1. cubic Rb2GeF6 (Fm-3m): HSE average volume per atom 18 A^3/atom; vs experiment: Rb2GeF6 (P63mc): volume 16.35 Å³/atom (diffraction)
2. AuSb (P63/mmc): r2SCAN+rVV10 average volume per atom 23 A^3/atom
3. chalcopyrite BeSiAs2: Boltzmann equation in r2SCAN relative coherence contribution to the lattice thermal conductivity at 300 K (BTE, r2SCAN) 0.36 %, ratio of largest to smallest principal lattice thermal conductivity at 300 K from the phonon Boltzmann equation at the r²SCAN level 1.01, lattice thermal conductivity along the least conductive direction at 300 K (BTE, r2SCAN) 122.68 W/m-K, r2SCAN Boltzmann-equation mean phonon linewidth relative to frequency at 300 K 0.21 %, r2SCAN BTE lattice thermal conductivity at 300 K, averaged over x, y and z 123.29 W/m-K
4. Cu2AlBSe4 (I-4): r2SCANh average volume per atom 19 A^3/atom
5. cubic Laves phase Fe2Lu: r²SCAN average volume per atom 16 A^3/atom
6. LaPt (Cmcm): r²SCAN rigidity modulus 22 GPa, E 61 GPa
7. chalcopyrite MgGeAs2: a learned potential, harmonic, on a structure that the potential relaxed and DFT didn't frequency of the softest zone-centre optic mode with a machine-learning interatomic potential (negative when imaginary) 75 1/cm, ω_max(Γ) (MLIP, no LO-TO splitting) 303 1/cm, lowest phonon frequency at cell-doubling wavevectors from a machine-learning potential (negative if imaginary) 53 1/cm, largest imaginary phonon frequency from a machine-learning potential (given as negative, 0 if none) 0 1/cm, phonon ω_max (MLIP) 333 1/cm, average phonon frequency from a machine-learning interatomic potential 195 1/cm
8. In4CdSb4S(11-20) surface (R3m): r2SCAN+rVV10 IP 4.9 eV